DFT results

Within LDA, Pb2ZrTiO6 (PZT 50/50) [P4mm, tetragonal] (biaxially strained by +1.2% in the (001) plane) is found to have a conduction-band effective mass of 0.84 m_0.

B2AlP2As [P3m1, trigonal] was studied in MS2, where its directionally averaged hole effective mass (harmonic mean) equals 0.375 m_0.

Within HSE06@PBE, LiGeTaO5 [C2/c, monoclinic] is found to have a calculated E_gap of 5.8 eV.

Within PBE, ZnV4C3 [P63/mmc, hexagonal] is found to have a formation energy of -0.5 eV/atom.

Within GFN1-xTB (tight binding), ordered GaP0.8As0.2 [R3m, rhombohedral] (pressure: 0.5 GPa) is found to have a V/N of 23 Å3/atom.

NbTaAs2P2 [Cm, monoclinic] was studied in SevenNet-0 (machine-learned potential), where its lowest ω_opt(Γ) (< 0 if imaginary) equals 52.49 cm^-1.

Within AM05, GaAlSb2 [Cm] (+2% biaxial strain in the (001) plane) is found to have a calculated E_gap of 0.0 eV.

In3AsSb2 [I4/mmm, tetragonal] (biaxially strained by -4.5% in the (001) plane, cell otherwise fixed) was studied in PBEsol (remark: doubtful: the k-mesh, or the interpolation on it, may be too coarse), where its N(E) within ~0.2 eV of EF equals 0.537 states/eV per atom.

Within GW (G₀W₀@PBE), ordered MgSe0.25Te0.75 [P3m1, trigonal] (biaxially strained by -0.5% in the (0001) plane) is found to have a calculated Eg (direct) of 3.333 eV.

ordered In0.4Ga0.6P [C2, monoclinic] was studied in PBE, where its V/N equals 23 Å3/atom.

AlGaCr4C2 [P-6m2, hexagonal] (biaxially strained by +1% in the (0001) plane) was studied in PBE, where its out-of-plane strain ε⊥ for the (0001) orientation equals -0.669 %.

WVS3Se [P3m1] was studied in HSE06, where its calculated E_gap equals 0.0 eV.

Within PET-OMat-S (machine-learned potential), K3Ca2SbO6 [Fddd] is found to have a V/N of 15 Å3/atom.

Experimentally, Ag3Sb (Pmm2) has a volume of 18.93 Å³/atom (diffraction). Ag3Sb [Pmm2, orthorhombic] was studied in PET-OMAD-S (machine-learned potential), where its V/N equals 19 Å3/atom.

Within MACE-MPA-0 (machine-learned potential), KPt2S3 [R-3m] is found to have a formation energy of -0.7 eV/atom.

Within PBEsol, chalcopyrite lithium indium telluride is found to have a Debye temperature derived from elastic moduli of 153.0 K.

Within PBE, PdPtFe2 [P4/mmm, tetragonal] (AFM stacking of FM (001) layers) (remark: doubtful: it includes the strain energy of another functional's geometry) is found to have a total energy with respect to the ferromagnetically initialised solution of 45.28 meV per Fe atom.

VO2 (vanadium dioxide) [Fm-3m, cubic] (pressure: 6 GPa) was studied in WC, where its net spin moment equals 0.3 Bohr magnetons per atom.

In experiments on K3As (hexagonal, P63/mmc), the density is 2.14 g/cm³ (calculated from crystal structure). Within PBEsol, K3As (potassium arsenide) [Fm-3m, cubic] is found to have a volumetric mass density of 2.478 g/cc, a mean NN distance of 3.471 Å, a cell length a of 8.017 Å and an average distance from the As site to its 8 nearest neighbors of 3.471 Å.

Experimentally, unstrained PbFCl (P4/nmm) has a volume of 20.40 Å³/atom (diffraction). matlockite PbFCl (biaxially strained by -3% in the (100) plane) was studied in LDA, where its V/N equals 18 Å3/atom.

Within PBE+D3(BJ), CdSnO2 [P4/nmm, tetragonal] is found to have a V/N of 16 Å3/atom.

GaIn4P4As [Cm, monoclinic] (biaxially strained by +1% in the (001) plane) was studied in PBEsol, where its conduction-band effective mass equals 0.04 m_0.

Ti2SrCaO6 [P4/mmm, tetragonal] was studied in MACE-MPA-0 (machine-learned potential), where its formation energy equals -3.3 eV/atom.

ordered Ga0.5Al0.5N [Pmmn, orthorhombic] was studied in PBE (remark: doubtful: it includes the strain energy of another functional's geometry), where its formation energy equals -0.6 eV/atom.

Hf3NbO8 [Amm2] was studied in PBE (remark: doubtful), where its N(E) within ~0.4 eV of EF equals 0.304 states/eV per atom.

CoTiLa2O6 [Fm-3m, cubic] (pressure: 16 GPa) was studied in r²SCAN, where its net spin moment equals 0.1 Bohr magnetons per atom.

Sn2Fe3Mn3 [P-6m2, hexagonal] (biaxially strained by -1.5% in the (0001) plane) was studied in PBE, where its net spin moment equals 1.5 Bohr magnetons per atom.

InAl2BN4 [P3m1] was studied in revTPSS, where its conduction-band effective mass equals 0.27 m_0.

Within LDA, PtHfS4 [P2/m, monoclinic] (uniaxially strained by -4.5% along [001]) is found to have a directionally averaged hole effective mass (harmonic mean) of 0.489 m_0, an energy relative to the unstrained structure of 12.60 meV per atom and a tension-positive uniaxial stress of -4.620 GPa.

hexagonal boron nitride (biaxially strained by -1% in the (0001) plane) was studied in LDA (remark: doubtful), where its directionally averaged hole effective mass (harmonic mean) equals 1.071 m_0.

Within RPBE, a 2D sheet of ordered HfS1.5Se0.5 (+0.75% in-plane uniaxial strain perpendicular to the shortest lattice vector) is found to have an ionization potential (IP) of 6.1 eV.

Within LDA, Zn3Hg2CdO6 [Cm, monoclinic] (biaxially strained by +3% in the (100) plane, cell otherwise fixed) is found to have a calculated E_gap of 0.0 eV.